Experimentally, LaFeO3 (orthorhombic perovskite, Pnma) has a saturation moment per atom of 0.0088 μB (single crystal, in a saturating field, weak ferromagnetic moment of canted antiferromagnet). cubic LaFeO3 (Pm-3m) was studied in HSE06 (remark: doubtful), where its net magnetic moment μ equals 1.00 μB per atom.
Within r2SCAN, ScVTe4 (P-6m2) is found to have a net magnetic moment μ of 0.17 μB per atom.
Within LDA, BaCoPtAs2 (I-4m2) (remark: not the ground state) is found to have a net magnetic moment μ of 0.23 μB per atom.
Fe2CoNi (Pmm2) was studied in LDA, where its net magnetic moment μ equals 1.81 μB per atom.
Within PBE+U, CsK2Ni2F7 (I4/mmm) is found to have a net magnetic moment μ of 0.00 μB per atom.
Ti2NbVO8 (Immm) was studied in PBE+rVV10L, where its net magnetic moment μ equals 0.17 μB per atom.
Measurements on CaIrO3 (Cmcm) find a saturation moment per atom of 0.008 μB (polycrystal, 5 K, SQUID magnetometry). Within r2SCAN, CaIrO3 (Cmcm) (remark: doubtful) is found to have a net magnetic moment μ of 0.19 μB per atom.
ZrTa2VN4 (Cmmm) (at p = 3 GPa) was studied in PW91, where its net magnetic moment μ equals 0.13 μB per atom.
Within LDA, CrTiNbN3 (P-3m1) is found to have a net magnetic moment μ of 0.33 μB per atom.
FePdAgIn (F-43m) (at p = 8 GPa) was studied in LAK, where its net magnetic moment μ equals 0.82 μB per atom.
CdMnSSe (P3m1) (AFM, alternating (10-11) planes) was studied in HSE06, where its net magnetic moment μ equals 0.00 μB per atom.
Within PBE, FeB5Si4 (R3m) is found to have a net magnetic moment μ of 0.00 μB per atom.
Within r2SCAN, Ca2MnB2O6 (P2_1/c) is found to have a net magnetic moment μ of 0.00 μB per atom.
Experiment gives Co (fcc, Fm-3m) a saturation moment per atom of 1.7 μB (bulk phase value). Within PBE, fcc Co (AFM, alternating (001) planes) is found to have a net magnetic moment μ of 0.00 μB per atom.
VSnS4 (Cmmm) was studied in r2SCAN, where its net magnetic moment μ equals 0.18 μB per atom.
LiMnPO4 (I-4) was studied in HSE06, where its net magnetic moment μ equals 0.71 μB per atom.